compound & symmetry & functional & volume per atom [Å3/atom] & lab value \\
\hline
TaSb2 & C2/m & SevenNet-0 (machine-learned potential) & 23.1 & - \\
ordered ZnSe$_{0.75}$Te$_{0.25}$ & Amm2 & PET-MAD-S 1.6 (machine-learned potential) & 24.1 & - \\
vacancy-ordered double perovskite cesium hexabromoplatinate(IV) & - & r2SCAN & 35.0 & - \\
gray As & R-3m & PW91 & 22.5 & volume = 21.52 Å³/atom (299 K, diffraction) \\
ScHf$_{2}$ZrN & Cmcm & PBE & 18.9 & - \\
Sn$_{2}$GeSiO$_{8}$ & I-4 & MACE-MPA-0 (machine-learned potential) & 10.4 & - \\
In2Te3 & Cm & SevenNet-0+D3(BJ) (machine-learned potential) & 34.9 & In2Te3 (F-43m): volume = 35.18 Å³/atom (diffraction) \\
rock-salt boron monophosphide & - & LDA & 9.8 & BP (F-43m): volume = 11.77 Å³/atom (diffraction) \\
rutile SnO2 & P42/mnm & rigid-ion Morse (force field) & 12.0 & volume = 11.92 Å³/atom (diffraction) \\
gallium sesquiselenide & P6$_{1}$22 & CHGNet 0.3.0+D3(BJ) (machine-learned potential) & 24.1 & Ga2Se3 (Cc): volume = 24.56 Å³/atom (diffraction) \\
Ti2GeSi3 & C2 & PET-MAD-S 1.6 (machine-learned potential) & 14.3 & - \\
Hf$_{5}$TiCr$_{2}$N$_{8}$ & I4/mmm & r2SCAN & 10.8 & - \\
WSi$_{3}$C$_{4}$ & P-43m & PBEsol & 11.2 & - \\
ordered In$_{0.375}$Ga$_{0.125}$Al$_{0.5}$ & Pm & PET-OMat-S (machine-learned potential) & 21.2 & - \\
sodium tellurate(IV) & Pma2 & PBE & 16.6 & Na2TeO3 (P21/c): volume = 14.67 Å³/atom (diffraction) \\
IrPtSi$_{2}$ & Pmc2$_{1}$ & PET-OMAD-S (machine-learned potential) & 14.5 & - \\
Mg$_{2}$CdZnO$_{4}$ & P4mm & PBE & 11.0 & - \\
TeSe & P2 & r2SCAN+rVV10 & 30.9 & - \\
SnPbSi4C5Ge & Cm & r2SCAN & 13.8 & - \\
Sb$_{8}$S$_{6}$Te$_{5}$Se & Pm & PBE+D3(BJ) & 27.6 & - \\
MgCdZn$_{2}$O$_{4}$ & Cm & PBE & 13.4 & - \\
iridium(IV) oxide & P4$_{2}$/mnm & PBE & 10.9 & volume = 10.68 Å³/atom (diffraction) \\
SrPtIn$_{2}$ & Cmcm & MACE-MPA-0 (machine-learned potential) & 25.1 & - \\
Ga3AlAsP2Sb & Cm & PET-OMAD-S (machine-learned potential) & 22.7 & - \\
PbZnO$_{2}$ & P3$_{1}$21 & MACE-MPA-0 (machine-learned potential) & 16.4 & - \\
YSc$_{3}$In$_{2}$P$_{5}$N & C2/m & MACE-MPA-0 (machine-learned potential) & 19.1 & - \\
ordered Ta$_{0.5}$Nb$_{0.5}$C & P-6m2 & r2SCAN & 13.1 & - \\
FeCo$_{4}$ & I4/mmm & EAM (force field) & 11.2 & - \\
layered hexagonal scandium(III) nitride & - & LDA & 12.8 & ScN (Fm-3m): volume = 10.94 Å³/atom (diffraction) \\
AlBP$_{2}$ & P-6m2 & LDA & 20.0 & - \\
HfSnO$_{4}$ & Cmmm & LDA & 12.0 & - \\
SnGe7Se5Te2S & Pm & rev-vdW-DF2 & 24.9 & - \\